DFT results

At the DFT (r2SCAN) level, GeC (space group P-6m2) shows an electronic DOS in a window of about ±0.2 eV centered on the Fermi energy of 0.344 states/eV per atom, a mean Fermi velocity ⟨v_F⟩ of 10.37 10⁵ m/s and a relative total energy (R3m phase taken as zero) of 1335 meV/atom.
At the rMS-RPBEl level, SrWNiAs2 (space group I-4m2) shows an electronic DOS in a window of about ±0.2 eV centered on the Fermi energy of 0.741 states/eV per atom.
At the DFT (PBEsol) level, HfTiGe (space group P4/nmm) ((110) plane strained biaxially by +1%) shows an electronic DOS in a window of about ±0.2 eV centered on the Fermi energy of 0.793 states/eV per atom, an E(ε) − E(0) of 3.250 meV/atom and a direction-averaged in-plane stress σ_ip (positive for tension) of 3.092 GPa.
According to rVV10, AsSe2 (space group R-3m) has an electronic DOS in a window of about ±0.2 eV centered on the Fermi energy of 0.735 states/eV per atom.
According to hybrid DFT (HSE06), NbPbAs (space group P4/nmm) has an electronic DOS in a window of about ±0.2 eV centered on the Fermi energy of 0.326 states/eV per atom.
At the DFT (r2SCAN) level, NaCl-type HgSe (at 4.5 gigapascals) shows an electronic DOS in a window of about ±0.2 eV centered on the Fermi energy of 0.471 states/eV per atom and a mean Fermi velocity ⟨v_F⟩ of 6.638 10⁵ m/s.
According to hybrid DFT (HSE06), SbO2 (space group I4_1/amd) has an electronic DOS in a window of about ±0.2 eV centered on the Fermi energy of 0.151 states/eV per atom.
At the AM05 level, Cu2InMnSe4 (space group I-42m) shows an electronic DOS in a window of about ±0.2 eV centered on the Fermi energy of 0.314 states/eV per atom, a spin polarisation in the vicinity of the Fermi level of 98.92 % and a highest spin magnetic moment among all atomic sites of 3.798 Bohr magnetons.
According to BEEF-vdW, Ti2Ni4ZnAl (space group P-3m1) (-3.6% axial strain in the [1-100] direction) has an electronic DOS in a window of about ±0.2 eV centered on the Fermi energy of 0.803 states/eV per atom, an E(ε) − E(0) of 9.170 meV/atom and a σ (uniaxial, tension positive) of -5.944 GPa.
At the WC level, Nb5Ni2 (space group I4/mmm) (lattice fixed to that of Nb5Pd2) shows an electronic DOS in a window of about ±0.2 eV centered on the Fermi energy of 1.125 states/eV per atom.
According to DFT-LDA, L10 FePt (space group P4/mmm) has an electronic DOS in a window of about ±0.2 eV centered on the Fermi energy of 0.702 states/eV per atom, a mean Fermi velocity ⟨v_F⟩ of 4.720 10⁵ m/s, a spin polarisation in the vicinity of the Fermi level of -40.08 % and a highest spin magnetic moment among all atomic sites of 2.909 Bohr magnetons. As measured, it has an ordered moment of 2.8 μB (for Fe, by neutron diffraction, on a bulk sample).
According to hybrid DFT (HSE06), NiCuSn2 (space group P2_1/m) has an electronic DOS in a window of about ±0.2 eV centered on the Fermi energy of 0.270 states/eV per atom.
At the DFT (PBEsol) level, PbSnZnSe3 (space group I4mm) (at 4 GPa) (remark: doubtful: the average over energy may be far from the value at the Fermi level itself, and can even change the other way) shows an electronic DOS in a window of about ±0.2 eV centered on the Fermi energy of 0.151 states/eV per atom.
At the DFT (r2SCAN) level, NiCuSn8 (space group C222) shows an electronic DOS in a window of about ±0.2 eV centered on the Fermi energy of 0.369 states/eV per atom.
According to hybrid DFT (HSE06), Ta3W3Mo2 (space group Immm) (uniaxial ε_[001] = +2.4%, ε_⊥ = 0) has an electronic DOS in a window of about ±0.2 eV centered on the Fermi energy of 0.456 states/eV per atom, an E(ε) − E(0) of 11.89 meV/atom and a σ (uniaxial, tension positive) of 9.487 GPa.
According to hybrid DFT (HSE06), Sc4RhAg3 (space group P4/mmm) (remark: doubtful: this method may have relaxed the cell to another structure than the given one) has an electronic DOS in a window of about ±0.2 eV centered on the Fermi energy of 0.540 states/eV per atom.
At the LAK level, RbKHgSb (space group P63mc) shows an electronic DOS in a window of about ±0.2 eV centered on the Fermi energy of 0.610 states/eV per atom.
According to LDA+SOC, Ti2CoAl5 (space group P4/mmm) (at 1.5 gigapascals) has an electronic DOS in a window of about ±0.2 eV centered on the Fermi energy of 0.677 states/eV per atom, a highest spin magnetic moment among all atomic sites of 0.314 Bohr magnetons and a magnitude of the largest atomic orbital magnetic moment of 0.023 Bohr magnetons.
According to optB86b-vdW, Ta7Co (space group Im-3m) has an electronic DOS in a window of about ±0.2 eV centered on the Fermi energy of 1.096 states/eV per atom.
At the r2SCAN-L level, Co2Pt (space group P-3m1) (+2% biaxial strain in the (0001) plane, other dimensions held) shows an electronic DOS in a window of about ±0.2 eV centered on the Fermi energy of 0.911 states/eV per atom, a mean Fermi velocity ⟨v_F⟩ of 3.710 10⁵ m/s, a spin polarisation in the vicinity of the Fermi level of -63.02 %, a highest spin magnetic moment among all atomic sites of 1.891 Bohr magnetons, an E(ε) − E(0) of 13.66 meV/atom and a direction-averaged in-plane stress σ_ip (positive for tension) of 9.306 GPa.
According to DFT-LDA, RuAlCo (space group Pmm2) (remark: not the ground state) has an electronic DOS in a window of about ±0.2 eV centered on the Fermi energy of 0.706 states/eV per atom, a spin polarisation in the vicinity of the Fermi level of 4.65 % and a highest spin magnetic moment among all atomic sites of 0.958 Bohr magnetons.
According to DFT (r2SCAN), rutile VO2 (uniaxial ε_[110] = +3%, ε_⊥ = 0) has an electronic DOS in a window of about ±0.2 eV centered on the Fermi energy of 0.476 states/eV per atom, a spin polarisation in the vicinity of the Fermi level of 100 %, a highest spin magnetic moment among all atomic sites of 1.187 Bohr magnetons, an E(ε) − E(0) of 12.47 meV/atom and a σ (uniaxial, tension positive) of 13.27 GPa.
According to WC, antiperovskite Sc3InN (space group Pm-3m) (at 1.5 gigapascals) has an electronic DOS in a window of about ±0.2 eV centered on the Fermi energy of 0.457 states/eV per atom.
At the LAK level, SrAuAl2Ge (space group I4mm) (at 1 gigapascals) shows an electronic DOS in a window of about ±0.2 eV centered on the Fermi energy of 0.229 states/eV per atom.